{"compound": "orthorhombic Cd₂Hg₃", "space_group": "Fdd2, #43", "method": "DFT (r2SCAN)", "volume [Å³/atom]": 25}
{"compound": "Th3Ni3Ge4", "space_group": "I-43d", "method": "DFT (r2SCAN)", "volume [Å³/atom]": 20}
{"compound": "Cd2Sb3Br", "space_group": "C2/c", "method": "r2SCAN+rVV10", "volume [Å³/atom]": 32}
{"compound": "orthorhombic TiSc₂N", "space_group": "Immm, #71", "method": "r2SCAN+rVV10", "volume [Å³/atom]": 17}
{"compound": "half-Heusler PdYSb", "method": "DFT (r2SCAN)", "volume [Å³/atom]": 24}
{"compound": "orthorhombic ZnErRbTe₃", "space_group": "Cmcm, #63", "method": "r2SCAN+rVV10", "volume [Å³/atom]": 33}
{"compound": "NiRhSi2", "space_group": "Pmc21", "method": "DFT (r2SCAN)", "volume [Å³/atom]": 13}
{"compound": "HoNbO4", "space_group": "C2/c", "method": "r2SCAN+rVV10", "volume [Å³/atom]": 12}
{"compound": "rhombohedral Ta₄TiS₁₀", "space_group": "R3m, #160", "method": "DFT (r2SCAN)", "volume [Å³/atom]": 21}
{"compound": "HgZnB4C16N16", "space_group": "P-3m1", "method": "HSE06+D3", "volume [Å³/atom]": 16}
{"compound": "tetragonal CaRb₂Br₄", "space_group": "I4/mmm, #139", "method": "r2SCAN+rVV10", "volume [Å³/atom]": 38}
{"compound": "rhombohedral GdTlNa₂Cl₆", "space_group": "R3̄, #148", "method": "DFT (r2SCAN)", "volume [Å³/atom]": 30}
{"compound": "orthorhombic In₅ZnRh₆", "space_group": "Cmmm, #65", "method": "DFT (r2SCAN)", "volume [Å³/atom]": 16}
{"compound": "orthorhombic Ni₅HoSi₂", "space_group": "Immm, #71", "method": "DFT (r2SCAN)", "volume [Å³/atom]": 13}
{"compound": "orthorhombic InZrHf₂N", "space_group": "Cmcm, #63", "method": "DFT (r2SCAN)", "volume [Å³/atom]": 18}
{"compound": "tetragonal MoBa₂O₄", "space_group": "I4/mmm, #139", "method": "r2SCAN+rVV10", "volume [Å³/atom]": 16}
{"compound": "cubic MoCeF₆", "space_group": "Fm3̄m, #225", "method": "r2SCAN+U", "volume [Å³/atom]": 21}
{"compound": "monoclinic ZnAg₂SiO₄", "space_group": "Pc, #7", "method": "DFT (r2SCAN)", "volume [Å³/atom]": 13, "measured": "volume = 12.98 Å³/atom (diffraction)"}
{"compound": "tetragonal ZrHf", "space_group": "P4/mmm, #123", "method": "DFT (r2SCAN)", "volume [Å³/atom]": 23}
{"compound": "triclinic Mg₂Sn₂TeO₂₄S₅", "space_group": "P1, #1", "method": "r2SCANh", "volume [Å³/atom]": 14}
{"compound": "monoclinic Mg₂Na₃SbS₆", "space_group": "C2/m, #12", "method": "r2SCAN+rVV10", "volume [Å³/atom]": 20}
{"compound": "V3GeC2", "space_group": "P63/mmc", "method": "DFT (r2SCAN)", "volume [Å³/atom]": 11}
{"compound": "trigonal InLaTeO₆", "space_group": "P3̄1c, #163", "method": "DFT (r2SCAN)", "volume [Å³/atom]": 14}
{"compound": "monoclinic Nb₁₆CaSr₇O₃₂", "space_group": "Cm, #8", "method": "r2SCANh", "volume [Å³/atom]": 13}